Calculated properties

Crystal	Space group	System	Theory	Remark	Result	measured
CaNi4O8	R-3m	Au substituting for Ni (site 1 of 2), 1 in 8	optB86b-vdW	doubtful: it includes the strain energy of another functional's geometry	substitution energy 3.9 eV	-
Pd₈Si₂P	C2/m	(110) surface plane, 11.6 Å thick	HSEsol	doubtful: it includes the strain energy of another functional's geometry	surface energy 1.7 J/m2	-
Ba2AgSbO6	I4/m	-	HSE06	-	volume 15 Å³/atom	-
Sc2Hf3N4	P-3m1	(10-10) surface, 11.0 Å film	WC	-	density of states within about 0.2 eV of the Fermi level 0.500 states/eV per atom	-
Ru₂NiCuAl₄	Pmmm	-	HSE06	-	calculated band gap 0.0 eV	-
Y₃PdZn₃Si₂	P6̄2m	-	HLE17	-	density of states within about 0.2 eV of the Fermi level 0.431 states/eV per atom	-
CuAu-ordered CuAlSe2	P-4m2	Ni substituting for Cu, 1 in 8	HSE06+D3(BJ)	-	calculated gap between filled and empty levels 2.004 eV; net spin moment of the cell 1 μB; largest spin moment on one atom 0.886 μB	-
Li2TiTeO6	R3	Zn substituting for Li (3-fold site), 1 in 8	HSE06	-	calculated widest gap near the Fermi level 3.770 eV; calculated gap between filled and empty levels 0.000 eV	undoped Li2TiTeO6 (Pnn2): band gap = 3.67 eV